CaMgC3 [P21/m]; r2SCAN+rVV10; computed least direct gap: 1.28 eV
Li2ZnGaAlS5 [C2]; HSE06; computed least direct gap: 4.15 eV
HfB2O5 [C2/c]; HSE06; computed least direct gap: 6.59 eV
LiMgScTeO6 [R3]; HSE06; computed least direct gap: 5.27 eV
SrY2Te4 [R-3m]; HSE06; computed least direct gap: 2.43 eV; computed band gap with spin-orbit coupling: 1.48 eV
BaSrOTe [P4/nmm]; HSE06; computed least direct gap: 2.50 eV; computed band gap with spin-orbit coupling: 2.26 eV
NaLi2NbSi4O12 [C2]; HSE06; computed least direct gap: 6.07 eV
BeSiAs2 [Pca21]; HSE06; computed least direct gap: 1.71 eV; computed band gap with spin-orbit coupling: 1.55 eV; density: 4.12 g/cm³; energy above competing phases: 5 meV/atom
HfSi5N8 [Pnma]; HSE06; computed least direct gap: 3.82 eV; computed band gap with spin-orbit coupling: 3.65 eV; density: 4.61 g/cm³; energy above competing phases: 43 meV/atom
Rb6Cr2Se7 [C2]; HSE06; computed least direct gap: 1.28 eV; computed band gap with spin-orbit coupling: 1.22 eV
BaAcMgFeO5 [P4mm]; HSE06; computed least direct gap: 3.59 eV; density: 6.84 g/cm³; energy above competing phases: 45 meV/atom
SrBi4S7 [Cm]; HSE06; computed least direct gap: 1.81 eV; computed band gap with spin-orbit coupling: 1.03 eV
OsSbSe [P2_1/c]; HSE06; computed least direct gap: 1.95 eV
CaBi2O6 [I4/m]; HSE06; computed least direct gap: 1.99 eV
La2ZnTiO6 [P21/c]; HSE06; computed least direct gap: 4.69 eV; computed band gap with spin-orbit coupling: 4.68 eV; vs experimental value: band gap = 3.9 eV (powder, diffuse reflectance)
MgAs2O6 [Pbcn]; HSE06; computed least direct gap: 5.22 eV; computed band gap with spin-orbit coupling: 5.22 eV; density: 3.88 g/cm³; energy above competing phases: 18 meV/atom
Ca20Si8O33(CO3)3 [P1]; HSE06; computed least direct gap: 4.99 eV
BaHfSi3O9 [P6_3]; HSE06; computed least direct gap: 6.91 eV
Ag2Cd2P3S9 [C2]; HSE06; computed least direct gap: 3.01 eV; density: 3.51 g/cm³; energy above competing phases: 4 meV/atom
Be8BCl3F16 [P6/m]; HSE06; computed least direct gap: 6.35 eV
Na2NbSbO6 [R-3]; HSE06; computed least direct gap: 4.52 eV; computed band gap with spin-orbit coupling: 4.36 eV
Hg5Cd5Te2S8 [C2]; HSE06; computed least direct gap: 0.69 eV
NaLiGa2Ge2Se8 [P-4]; HSE06; computed least direct gap: 2.96 eV; computed band gap with spin-orbit coupling: 2.87 eV
LiCdAlTe3 [C222_1]; HSE06; computed least direct gap: 2.68 eV; computed band gap with spin-orbit coupling: 2.39 eV
Li4Ca4Si2S5 [P-3m1]; HSE06; computed least direct gap: 2.33 eV
SmAgTe2 [P21/c]; HSE06 (remark: 4f levels left out); computed least direct gap: 1.34 eV; computed band gap with spin-orbit coupling: 1.12 eV
FeGaAlSe4 [I-4]; HSE06; computed least direct gap: 2.82 eV; computed band gap with spin-orbit coupling: 2.77 eV
CuSeO4 [Pnma]; r2SCAN+U+rVV10; computed least direct gap: 2.34 eV
RbY2InSe4 [R-3m]; HSE06; computed least direct gap: 2.71 eV
Sr3As2O6 [R-3]; HSE06; computed least direct gap: 4.82 eV; computed band gap with spin-orbit coupling: 4.70 eV
CaMgSi2N4 [Pc]; HSE06; computed least direct gap: 4.82 eV
TaNbS3 [Cm]; r2SCAN; computed least direct gap: 0.52 eV